Computed values

xenotime YPO4 (I41/amd)
functional: HSE06
calculated direct band gap: 8.05 eV
lab value: optical gap 8.55 eV (powder, 7 K, exciton peak in VUV luminescence excitation spectrum)

rhombohedral BiI<sub>3</sub>
functional: r2SCAN0
calculated direct band gap: 4.05 eV
lab value: smallest direct gap 1.96 eV (single crystal, spectroscopic ellipsometry)

BiPS<sub>4</sub> (No. 73)
functional: PBE
calculated direct band gap: 1.51 eV

vacancy-ordered double perovskite Cs<sub>2</sub>SnBr<sub>6</sub>
functional: optB86b-vdW
calculated direct band gap: 1.08 eV

Zn<sub>3</sub>P<sub>2</sub>S<sub>8</sub> (No. 118), at the r2SCAN geometry
functional: TASK
calculated direct band gap: 3.34 eV
lab value: band gap 3.12 eV (optical)

AlAs
functional: revTPSS
calculated direct band gap: 2.29 eV
lab value: smallest direct gap 2.95 eV (cubic)

zinc-blende BP, at the r2SCAN geometry
functional: LC-ωPBE
calculated direct band gap: 9.00 eV
lab value: BP (F-43m): smallest direct gap 4.25 eV (film, photo- and electroreflectance)

Li<sub>2</sub>Mo<sub>2</sub>O<sub>5</sub>(SeO<sub>3</sub>)<sub>2</sub> (No. 31), at the r2SCAN geometry
functional: HLE17
calculated direct band gap: 2.36 eV

D-type Er<sub>2</sub>S<sub>3</sub>
functional: r2SCAN0
remark: 4f levels left out
calculated direct band gap: 3.23 eV
lab value: band gap 2.58 eV (monoclinic, single crystal)

α-Bi<sub>2</sub>Mo<sub>3</sub>O<sub>12</sub>, at the r2SCAN geometry
functional: HSE06 with spin-orbit coupling
calculated direct band gap: 3.47 eV
lab value: band gap 2.88 eV

potassium red bronze (KMo<sub>3</sub>O<sub>9</sub>), after r2SCAN+U structural relaxation
functional: r2SCANh
calculated direct band gap: 1.09 eV

B1 BaTe, geometry optimized at the r²SCAN+rVV10 level
functional: DD-RSH-CAM with spin-orbit coupling
calculated direct band gap: 2.88 eV